Calculated properties

| formula | space group | theory | V/N [Å³ per atom] | observed |
|---|---|---|---|---|
| ZrSi2 | Cmcm, #63 | PBE | 16.8 | volume = 16.71 Å³/atom (diffraction) |